Computed values

At the r2SCAN level, CaGeRu [P4/nmm] shows a V/N of 20.6 A^3/atom.

According to r2SCAN, B$_5$MgO$_{10}$Y [P2$_1$/c] has a V/N of 8.9 A^3/atom.

At the r2SCAN level, Ir$_3$Si$_4$Y$_2$Zn [P$\bar{4}$m2] shows a V/N of 16.8 A^3/atom.

According to r2SCAN, InNi$_8$Y$_3$ [R3m] has a V/N of 14.7 A^3/atom.

According to r2SCAN, MgNiAs [P4/nmm] has a V/N of 15.4 A^3/atom.

According to r2SCAN+rVV10, CsRb2SbCl6 [R3] has a V/N of 36.8 A^3/atom.

According to r2SCAN+rVV10, HILu [R$\bar{3}$m] has a V/N of 21.6 A^3/atom.

According to r2SCAN+rVV10, C$_5$H$_6$Br$_2$N$_2$O$_2$ [Pnma] has a V/N of 11.4 A^3/atom. As measured, it has a volume of 12.37 Å³/atom (291 K, diffraction).